ordered In$_{0.5}$Ga$_{0.5}$S$_{0.75}$Se$_{0.25}$ [Cm, No. 8] | r2SCAN+rVV10 | volume 24.7 Å³ per atom
Sc3HfSn2C2 [P3m1] | DFT-PBEsol | elastic constant C33 212.9 GPa | elastic constant C44 68.97 GPa | Poisson's ratio (Hill average) 0.219 | longitudinal speed of sound in a polycrystal 5.595 km/s | transverse speed of sound in a polycrystal 3.355 km/s | elastic Debye temperature 425.5 K
TiPdNiGa [F$\bar{4}$3m, No. 216], lattice parameters set to TiPdNiAl values | AM05 | density of states within about 0.2 eV of the Fermi level 0.833 states/eV per atom | mean Fermi velocity 2.777 10⁵ m/s | largest spin moment on one atom 0.000 μB
Ca$_2$ScS$_3$ [P$\bar{3}$m1, No. 164], lattice parameters set to Ca$_2$YS$_3$ values | PBEsol+SOC | density of states within about 0.2 eV of the Fermi level 0.316 states/eV per atom
4H-carborundum, ε$_{biax}$ = +1.5% in the (10$\bar{1}$0) plane | PET-OMAD-S (machine-learned potential) | energy relative to the unstrained cell 7.349 meV/atom | mean in-plane stress, positive in tension 7.440 GPa
ordered BeZnTe$_{0.5}$Se$_{1.5}$ [Pm, No. 6], ε$_{biax}$ = +1% in the (100) plane | DFT (r2SCAN) | lattice constant a 6.419 Å | lattice constant b 3.921 Å | lattice constant c 6.853 Å | density 4.941 g/cm³ | mean distance to the nearest neighbour 2.348 Å | shortest distance from Se to its first shell of neighbours 2.261 Å
Pt$_2$NiAl [P4/mmm, No. 123] | DFT (r2SCAN) | volume 13.5 Å³ per atom
TiNi$_2$ [Fd$\bar{3}$m, No. 227] | WC | density of states within about 0.2 eV of the Fermi level 1.337 states/eV per atom
manganese(IV) oxide (MnO$_2$) [Pnnm, No. 58], 4.5 GPa | DFT (r2SCAN) | largest spin moment on one atom 2.604 μB; vs observed: MnO2 (rutile, P42/mnm) at ambient pressure: ordered moment = 2.34 μB (for Mn, neutron scattering)
BaScIn$_2$ [P4/mmm, No. 123], lattice parameters set to BaYIn$_2$ values | hybrid DFT (HSE06) | density of states within about 0.2 eV of the Fermi level 0.628 states/eV per atom | mean Fermi velocity 5.170 10⁵ m/s
Sc3Ru2Ir [P4/mmm] | DFT (r2SCAN) | volume 16.3 Å³ per atom
Y3LuCo4C4 [I-42m] | hybrid DFT (HSE06) (remark: doubtful) | formation energy -0.38 eV per atom